First-principles data

Sb2Se2Te (R-3m) by PBE+D3(BJ) -> cell volume per atom 27.9 Å3/atom; vs experiment: Sb2Se2Te (R3m): volume 28.79 Å³/atom (diffraction)